DFT results

Q: What does r²SCAN give for a gold dopant on a silver site in Na3AgIn2 (space group No. 227) (1 in 4)?
A: The unit-cell edge length a is 13.61 Å, the doped-site bond distance d_avg, averaged over the 6 nearest neighbours is 2.921 Å and the change in cell volume per atom is -0.665 %.

Task: estimate the PBE result for ordered Sn0.75Si0.25C (space group No. 215).
Answer: unit-cell edge length a 4.902 Å

Task: estimate the PBE+D3(BJ) result for PtPdTe2S2 (space group No. 6).
Answer: unit-cell edge length a 4.719 Å, b 3.827 Å and length of lattice vector c 6.642 Å

Task: estimate the r²SCAN result for a magnesium dopant on an indium site in CaIn2Si2 (space group No. 99) (25% Mg).
Answer: unit-cell edge length a 4.310 Å, length of lattice vector c 7.361 Å, doped-site bond distance d_avg, averaged over the 10 nearest neighbours 3.021 Å and change in cell volume per atom -1.859 %

Task: estimate the PBE result for an arsenic dopant on a silicon site in tetragonal WSi2 (space group No. 139) (25% As).
Answer: unit-cell edge length a 3.263 Å, length of lattice vector c 8.052 Å, doped-site bond distance d_avg, averaged over the 10 nearest neighbours 2.680 Å and change in cell volume per atom 4.461 %

Q: What does PBE give for LuNi2 Laves phase?
A: The unit-cell edge length a is 7.091 Å.
Experiment gives it a = 7.083 Å (diffraction).

Task: estimate the r²SCAN result for Bi substituting for Te (site 3 of 3) in SnGe4Te5 (space group Cm) (20% Bi).
Answer: unit-cell edge length a 7.240 Å, b 21.03 Å, length of lattice vector c 4.571 Å, doped-site bond distance d_avg, averaged over the 6 nearest neighbours 3.103 Å and change in cell volume per atom 0.581 %

Task: estimate the PBE result for In2GaAl3N6 (space group Cm).
Answer: unit-cell edge length a 12.11 Å, b 3.273 Å and length of lattice vector c 7.802 Å